[DFT-r2SCAN] AgBC4PN3 [R3m], +2.4% uniaxial strain along [11-20], other dimensions held: calculated E_g = 4.0 eV
[DFT-r2SCAN] Nb3 Si2 [P4/mbm, #127], biaxially strained by -0.8% in the (100) plane: near-Fermi-level density of states (DOS, window half-width ≈ 0.2 eV) = 0.636 states/eV per atom, E_strained − E_unstrained = 2.437 meV atom⁻¹, mean in-plane normal stress in the tension-positive convention = -2.902 GPa
[non-SCC DFTB (tight binding)] moganite (silicon dioxide), uniaxial ε_[100] = +3%, ε_⊥ = 0: E_strained − E_unstrained = 2.289 meV atom⁻¹, applied uniaxial stress (σ > 0 for tension) = 2.065 GPa
[MACE-MPA-0 (machine-learned potential)] Ba2AuN [Cmcm]: bulk modulus K = 36 GPa
[revTPSS] CdHg4Te5 [I-4]: calculated E_g = 0.0 eV; vs measured: Hg0.8Cd0.2Te (alloy, F-43m): band gap = 0.16 eV (298 K, optical absorption)
[DFT-r2SCAN] Al2 Co1 Cu1 [I4/mmm, #139], uniaxial strain ε = -2% along [110]: V/N = 12 Å³/atom
[EV93] As1 Br1 H4 [P4/nmm, #129]: directional harmonic mean hole mass ⟨1/m_h*⟩⁻¹ = 1.597 m_e
[MS-PBEl] Nb1 Ni7 [Fm-3m, #225] (remark: doubtful): V/N = 11 Å³/atom
[DFT-PBEsol] InGaP2 [P3m1]: lowest ω_opt(Γ) (< 0 if imaginary) = 60.26 cm-1
[MS2] Cd1 I2 O2 Sn2 [C2/m, #12] (remark: doubtful: it includes the strain energy of another functional's geometry): E_f = -1.0 eV/atom
[AM05] Al8 Ta2 W1 [C2/m, #12], uniaxial strain ε = -2% along [001]: near-Fermi-level density of states (DOS, window half-width ≈ 0.4 eV) = 0.393 states/eV per atom
[HSE06+D3] C4H9N5 [C2/c, #15], biaxially strained by -1.5% in the (001) plane: V/N = 8 Å³/atom; vs measured: unstrained C4H9N5 (C2/c): volume = 8.69 Å³/atom (150 K, diffraction)
[rVV10] C4H12Br6O4Ta2 [P-1], -3% biaxial strain in the (001) plane: directional harmonic mean hole mass ⟨1/m_h*⟩⁻¹ = 2.714 m_e, E_strained − E_unstrained = 3.011 meV atom⁻¹, mean in-plane normal stress in the tension-positive convention = -1.218 GPa
[r2SCAN+D4] Au1 Hg2 In1 S4 [Cm, #8] (remark: doubtful: it includes the strain energy of another functional's geometry): E_f = -0.3 eV/atom
[DFT-r2SCAN] NbFePd4 [Cmmm]: near-Fermi-level density of states (DOS, window half-width ≈ 0.4 eV) = 0.601 states/eV per atom, max. atomic spin moment m_s = 2.895 Bohr magnetons
[SG4] B1 indium monoselenide, at 1.5 gigapascals: V/N = 24 Å³/atom
[rMS-RPBEl] O1 Sn3 Zr1 [Pm-3m, #221]: V/N = 20 Å³/atom
[PET-OMat-S (machine-learned potential)] N2 Ta1 Ti2 V1 [P4mm, #99], biaxially strained by -0.5% in the (100) plane: E_strained − E_unstrained = 0.623 meV atom⁻¹, mean in-plane normal stress in the tension-positive convention = -1.702 GPa
[rev-vdW-DF2] Ge2SSe3 [Pm]: V/N = 22 Å³/atom
[DFT-r2SCAN] Pd6AgAl2 [Fmmm]: Debye temperature from elastic constants = 292.6 K
[PET-OMAD-S (machine-learned potential)] As4 In8 N3 P1 [P3m1, #156]: Hill shear modulus = 20.27 GPa, aggregate Young's modulus Y (VRH) = 55.44 GPa, elastic modulus C11 = 100.3 GPa, elastic modulus C12 = 52.68 GPa, elastic modulus C13 = 47.31 GPa, elastic modulus C33 = 136.9 GPa
[SCC-DFTB+LJ (tight binding)] C11H7N [P21], +2.25% biaxial strain in the (001) plane: calculated E_g = 3.2 eV
[DFT-HSE06] LiNbO3-type ZnSnO3 [R3c], +3.6% uniaxial strain along [1-100]: V/N = 11 Å³/atom
[rev-vdW-DF2] beta-arsenic(III) telluride, uniaxial strain ε = +1.6% along [0001]: E_strained − E_unstrained = 0.633 meV atom⁻¹, applied uniaxial stress (σ > 0 for tension) = 0.464 GPa
[DFT-r2SCAN] Br5 In2 K3 [I4/mmm, #139], biaxially strained by -1.2% in the (100) plane: calculated lowest direct bandgap = 1.980 eV
[DFT-PBEsol] Cu1 Li1 O4 Sr2 [P4/mmm, #123], in the unit cell of LiSr2AgO4: bulk modulus K = 78 GPa
[r2SCAN+rVV10] CsSnI2Br perovskite [P4/mmm, #123]: directional harmonic mean hole mass ⟨1/m_h*⟩⁻¹ = 0.046 m_e
[DFT-HSE06] Cr1 Hf2 N5 Zr2 [Immm, #71], magnetic moments reversed on every other (001) plane: calculated E_g = 0.0 eV
[DFT-PBEsol] Mn3 Ta1 Zr2 [P4/mmm, #123]: ρ = 9.786 g cm⁻³, mean nearest-neighbour distance = 2.665 Å, a-axis length = 3.095 Å, lattice constant c = 9.356 Å, avg. NN distance at the Zr site (14 neighbors) = 2.884 Å
[rev-vdW-DF2] Bi6 O12 Os1 [R-3, #148]: V/N = 15 Å³/atom
[DFT-r2SCAN] Co1 Cu7 [Fm-3m, #225] (remark: not the ground state; doubtful): Hill shear modulus = 61.88 GPa, aggregate Young's modulus Y (VRH) = 164.6 GPa, elastic modulus C11 = 204.3 GPa, elastic modulus C12 = 139.9 GPa, elastic modulus C44 = 95.61 GPa, ν (Hill average) = 0.330
[MACE-MPA-0 (machine-learned potential)] Co3 Ti2 Zr1 [P4/mmm, #123]: V/N = 14 Å³/atom